Computed values

formula; symmetry; case; theory; remark; result; experiment
monoclinic Sc₂Y₂AlN₅; C2/m; -; DFT-r2SCAN; -; Y-site bond length averaged over the 6 nearest neighbours 2.370 angstrom; -
tetragonal ordered In₀.₅Ga₂.₅AsN₄; P4̄2m; -; MACE-MPA-0 (machine-learned potential); without LO-TO splitting; highest Γ-point phonon frequency 521 cm-1; -
monoclinic NiPSe₃; C2/m; lattice parameters set to NiPS₃ values; rev-vdW-DF2; -; net spin moment 0.00 μB/atom; -
3C-SiC; F4̄3m; at a pressure of 10 GPa; Tersoff (force field); -; average volume per atom 9.9 Å3/atom; SiC (F-43m) at ambient pressure: volume = 10.35 Å³/atom (diffraction)